Within PET-OMat-S (machine-learned potential), La4NiGa3 [Pmm2] is found to have a cell volume per atom of 26.6 Å^3/atom. La2GeTiO6 [R-3] was studied in DFT-r2SCAN, where its cell volume per atom equals 13.4 Å^3/atom. Within optPBE-vdW, alpha-NaN3 is found to have a cell volume per atom of 14.4 Å^3/atom. RuPtO4 [Cmmm] was studied in AM05, where its cell volume per atom equals 10.6 Å^3/atom. Within DFT-r2SCAN, Ba2ScAuO6 [Fm-3m] is found to have a cell volume per atom of 13.7 Å^3/atom. Cu3Al [P63/mmc] was studied in PET-OMat-S (machine-learned potential), where its cell volume per atom equals 12.4 Å^3/atom. Within DFT-r2SCAN, Ru2CuAl [Fm-3m] is found to have a cell volume per atom of 13.0 Å^3/atom. Within rVV10, BiSb3Te6 [Pm] is found to have a cell volume per atom of 34.7 Å^3/atom. CaAgAsO4 [I-4] was studied in DFT-r2SCAN, where its cell volume per atom equals 17.7 Å^3/atom. ReB2 [P63/mmc] was studied in OFR2, where its cell volume per atom equals 8.9 Å^3/atom. LaTaO4 [I41/a] (+3.6% biaxial strain in the (001) plane) was studied in DFT-PBEsol, where its cell volume per atom equals 14.4 Å^3/atom. Experimentally, unstrained LaTaO4 (Cmc21) has a volume of 13.63 Å³/atom (diffraction). Within DFT-PBEsol, MgAgScTe3 [Cm] is found to have a cell volume per atom of 33.0 Å^3/atom. HgIn2Se4 [I-4] was studied in DFT-PBEsol, where its cell volume per atom equals 28.3 Å^3/atom. Experiment gives it a volume of 28.00 Å³/atom (diffraction). Within DFT-r2SCAN, Ir2CoNi [C2/m] (+1.5% uniaxial deformation along [100]) is found to have a cell volume per atom of 12.9 Å^3/atom. monoclinic wolframite-type CuWO4 [P2/c] was studied in PET-OMat-S (machine-learned potential) (remark: not the ground state), where its cell volume per atom equals 11.4 Å^3/atom. When CuWO4 (P-1) is measured, the volume is 11.02 Å³/atom (diffraction). Within vdW-DF3-opt1, In5NP2As2 [R3m] is found to have a cell volume per atom of 24.6 Å^3/atom. Within PET-OMAD-S (machine-learned potential), RhAsSe [P213] (+1.5% biaxial strain in the (111) plane) is found to have a cell volume per atom of 17.6 Å^3/atom. Hg2Zn [P-3m1] was studied in DFT-PBEsol, where its cell volume per atom equals 20.4 Å^3/atom. LiCo2Ge [I4/mmm] was studied in DFT-PBEsol, where its cell volume per atom equals 10.5 Å^3/atom. Experimentally, LiCo2Ge (Fm-3m) has a volume of 11.41 Å³/atom (diffraction). CsAcF4 [P4/mmm] (+2% uniaxial deformation along [001]) was studied in SevenNet-l3i5 (machine-learned potential), where its cell volume per atom equals 21.8 Å^3/atom. CsZnSb [P63/mmc] was studied in PET-MAD-S 1.6 (machine-learned potential), where its cell volume per atom equals 36.3 Å^3/atom. Ta2TiFe3Co3Si3 [Imm2] was studied in PET-OMat-S (machine-learned potential), where its cell volume per atom equals 12.3 Å^3/atom. Within optB86b-vdW, ScHf3O2S2 [P3m1] is found to have a cell volume per atom of 14.0 Å^3/atom. Within DFT-PBEsol, YCuAl [C2/m] is found to have a cell volume per atom of 18.8 Å^3/atom.